Crystal  Symmetry  System  Method  Remark  Result  expt.
(210)-oriented ZrCuSn surface  Pnma, No. 62  -  r2SCAN  -  surface energy per unit area 1.48 J/m2  -
Cu4GaSn  P-6m2  -  r2SCAN  -  formation enthalpy 0.10 eV atom⁻¹  -
Ba2OTe  P4/nmm, No. 129  -  AFQMC on the volume (with the RPA's size correction)  -  V0 (AFQMC) 36.37 A^3/atom; volume correction ΔV/V from AFQMC -2.0 %; bulk modulus from auxiliary-field quantum Monte Carlo 20.4 GPa  volume = 31.49 Å³/atom (200 K, diffraction)
Ti2SnO6  P42/mnm, No. 136  -  r2SCAN  -  volume per atom 11.0 A^3/atom  -
V-phase Ti4Ni4Si7  -  -  r2SCAN+DMFT at 600 K with a fixed double counting, paramagnetic  -  energy gap from paramagnetic DMFT 0.0 eV; DMFT mass renormalization 1.14; γ_DMFT per f.u. 15.5 mJ/(mol K²); maximum root-mean-square z component of the instantaneous local moment in DMFT 1.61 Bohr magnetons; max. long-lived local moment mz (DMFT, PM phase) 0.11 Bohr magnetons  -
Ni2TaGa  Fm-3m  (111) surface, no spin  r2SCAN  -  surface energy per unit area 2.10 J/m2  -
Rb2Ba2O3  C2/m, No. 12  -  AFQMC on cohesion (with the RPA's size correction)  -  cohesive energy from auxiliary-field quantum Monte Carlo 3.95 eV atom⁻¹; ratio of the correlation contribution to the total cohesive energy 46 %  -
La4As3  I-43d, No. 220  -  r2SCAN+rVV10  -  B0 68 GPa  -
FeCo5Ga6  Immm, No. 71  -  r2SCAN  -  net magnetic moment μ 0.00 μB per atom  -
Zr3S4  Cmmm, No. 65  -  r2SCAN  -  modulus of elasticity in shear 51 GPa; elastic modulus 131 GPa  -
HfCo  Pm-3m, No. 221  -  r2SCAN  -  formation enthalpy -0.34 eV atom⁻¹  -
double perovskite La2ZnPtO6  -  -  r2SCAN  -  formation enthalpy -2.46 eV atom⁻¹  -
Ti2V2O7  C2/m, No. 12  -  r2SCAN+U  -  formation enthalpy -2.86 eV atom⁻¹  -
dimorphite (As4S3)  Pnma  -  r2SCAN+rVV10  -  volume per atom 26.1 A^3/atom  volume = 26.28 Å³/atom (diffraction)
chromium niobate (CrNbO4)  I41md, No. 109  -  the RPA on the spins' coupling (on r2SCAN+U's orbitals)  too small to rank the orders  RPA energy gain of ferromagnetic over antiparallel alignment 0.0 meV per magnetic atom  -
Bi2TeS2  R3m, No. 160  -  r2SCAN+rVV10  -  volume per atom 28.8 A^3/atom  -
Ta5Sn  Cmmm, No. 65  -  r2SCAN  -  formation enthalpy -0.04 eV atom⁻¹  -
Pr4CoSn8  Pmm2  (113) surface  r2SCAN  -  surface energy per unit area 0.85 J/m2  -
Y2PtSn  P21/m, No. 11  -  r2SCAN+rVV10  -  density 8.22 g/cm³; decomposition energy ΔEd (compound minus competing phases) 2 meV/atom; cohesive energy 5.67 eV atom⁻¹; density of states at the Fermi level 0.24 per eV per atom  -
(112)-oriented V5Mn4Os surface  P4/mmm, No. 123  -  r2SCAN  -  surface energy per unit area 2.64 J/m2  -
Bi16O25  I-42m, No. 121  -  r2SCAN+rVV10  -  net magnetic moment μ 0.05 μB per atom  -
Sr2SF2  P-3m1, No. 164  -  HSE06  -  computed VBM–CBM gap 4.62 eV  -
Y2Cu7Al3  P2/m, No. 10  -  r2SCAN  -  formation enthalpy -0.39 eV atom⁻¹  -
FeRh3Al4  Im-3m, No. 229  -  r2SCAN  -  volume per atom 12.8 A^3/atom  -
Co3SnB  Pm-3m  -  r2SCAN  -  volume per atom 11.5 A^3/atom  -
BaGaF5  P212121, No. 19  -  an optimally tuned hybrid with spin-orbit coupling  -  computed VBM–CBM gap 11.49 eV  -
lanthanum hafnium oxide pyrochlore  -  -  r2SCAN  -  volume per atom 14.2 A^3/atom  -
Hg3Se2S  Cc, No. 9  -  r2SCAN+rVV10  -  modulus of elasticity in shear 13 GPa; elastic modulus 35 GPa  -
BaCo5P3  Cmcm, No. 63  -  r2SCAN  -  volume per atom 13.7 A^3/atom  -
Ca5Al6O14  Cmc21  -  HSE06  -  computed VBM–CBM gap 5.99 eV  -
TlMgPO4·6H2O  Pmn21, No. 31  -  HSE06  -  computed minimum direct energy gap 6.22 eV  -
(10-11)-oriented Ti2Ni3Zn surface  P-3m1, No. 164  -  r2SCAN  -  surface energy per unit area 2.16 J/m2  -